Simulation summary

CsCdBr3 (P63/mmc), In substituting for Cd, 1 in 6; DFT (PBEsol); calculated largest spacing between adjacent energy levels near the Fermi level: 1.732 eV; calculated occupied-unoccupied gap: 0.151 eV; vs observed: undoped CsCdBr3 (P63/mmc): optical gap 4.1 eV (experimental value quoted from earlier work)
ordered Ga₀.₇₅Al₀.₂₅N (#156), substitutional Se impurity at the N site (Se(N)) (site 1 of 4), 1 in 16; DFT (PBE) (remark: doubtful: it includes the strain energy of another functional's geometry); substitution energy: 3.86 eV
D0a Cu₃Al, (100) facet, 8.5 Å film; PET-MAD-S 1.6 (machine-learned potential); E_surf: 1.64 J m⁻²
In₅GaSe₆, two-dimensional structure; HSE03 (remark: doubtful); valence band maximum below the vacuum level: 6.35 eV
CuAu-I ordered InGaAs2 (P-4m2), S substituting for As, 1 in 16; MACE-MPA-0 (machine-learned potential); substitution energy: -0.20 eV
ordered Cd₀.₇₅Zn₀.₂₅Se (#8), (010) facet, 8.4 Å film; rSCAN; calculated band gap: 2.09 eV
Pt₃Pd₂Ni₃Si₄ (#6), substitutional As impurity at the Si site (As(Si)) (next to 2 Ni, 1 Pd and 4 Pt), 1 in 8; DFT (r2SCAN) (remark: doubtful: the average over energy may be far from the value at the Fermi level itself, and can even change the other way); DOS near E_F (about ±0.4 eV): 0.208 states/eV per atom
ordered Mo₀.₇₅W₀.₂₅Si₂ (#71), (010) facet, 3.9 Å film; PET-OMAD-S (machine-learned potential); E_surf: 2.43 J m⁻²
TiAuCu₂ (#123), (110) facet, 6.7 Å film; DFT (PBEsol); E_surf: 1.51 J m⁻²
Ge3Si (P63mc), (10-10) surface, 10.3 Å film, hydrogen-capped; HSE06@PBE; calculated lowest direct band-gap energy E_dir: 1.433 eV
ZnSiPAs (Cc), Al substituting for Si, 1 in 8; DFT (PBEsol); lattice parameter along the a axis: 7.761 Å; b-axis lattice constant: 7.746 Å; cell length c: 6.590 Å; mean dopant-site bond length (CN = 4): 2.387 Å; atomic volume change ΔΩ/Ω_0: 0.690 %
LiPt2 (Fd-3m), Cd substituting for Li, 1 in 8; LDA (VWN); DOS near E_F (about ±0.4 eV): 0.394 states/eV per atom
Nb₃Ga₂ (#127), neutral Ga vacancy (V(Ga)), 30-atom cell, Ga-rich; DFT (r2SCAN); E_form: 3.55 eV
Cs₂S₃ (#36), (100) facet, 11.4 Å film; HSE06@PBE; E_vac − E_CBM: 2.30 eV
ordered Hf₀.₂₅Zr₀.₇₅Al₃ (#38); DFT (PBE); mean atomic volume: 17.4 Å3/atom
GaAl₆ (#12), (100) facet, 4.7 Å film; DFT-LDA; E_surf: 1.04 J m⁻²